BP (space group P63/mmc) / GFN1-xTB (tight binding) (remark: doubtful: it relaxed to a cell whose proportions differ from the given one's by over 8%) / cell volume per atom 10.7 Å3/atom [observed: BP (F-43m): volume 11.68 Å³/atom (diffraction)]
CaZrCo2 (space group P4/mmm) / HSE12s (remark: doubtful) / cell volume per atom 20.4 Å3/atom
SrPdO₃ (space group P6₃mc, No. 186) / GGA-PBEsol / cell volume per atom 13.7 Å3/atom
TlCdInI₂Br₄ (space group C2, No. 5) / MACE-MPA-0 (machine-learned potential) / cell volume per atom 39.3 Å3/atom
CsYRuH₆ (space group F-43m, No. 216) / N12 / cell volume per atom 12.4 Å3/atom
BaPbC₄N₄S₄ (space group C2, No. 5) / GGA-PBEsol / cell volume per atom 19.7 Å3/atom
NiIn₂ (space group Fm-3m, No. 225) / LDA / cell volume per atom 18.4 Å3/atom
MgZn3Se2Te2 (space group P3m1), at 8 GPa / HSE06 / cell volume per atom 23.9 Å3/atom
MgHfPd2 (space group Fm-3m) / HSE06 / cell volume per atom 17.1 Å3/atom
TaSi₇C₂Ge₆ (space group Imm2, No. 44) / HSE06 / cell volume per atom 18.7 Å3/atom
InAlSSe (space group Pm, No. 6) / vdW-DF2 / cell volume per atom 28.5 Å3/atom
Fr₂Mn₂BrCl₅ (space group Amm2, No. 38) / GGA-PBEsol (remark: not the ground state) / cell volume per atom 29.2 Å3/atom
RbAgS (space group P63/mmc) / GGA-PBEsol / cell volume per atom 26.1 Å3/atom
LaPdIn₂ (space group Fm-3m, No. 225) / MS1 / cell volume per atom 23.1 Å3/atom [observed: LaPdIn2 (Cmcm): volume 23.24 Å³/atom (diffraction)]
YSn (space group Cmcm, No. 63) / HSE06 / cell volume per atom 27.4 Å3/atom
Ta₂Si (space group P-3m1, No. 164), (10-10) biaxial strain, ε = -3% / r²SCAN / cell volume per atom 17.2 Å3/atom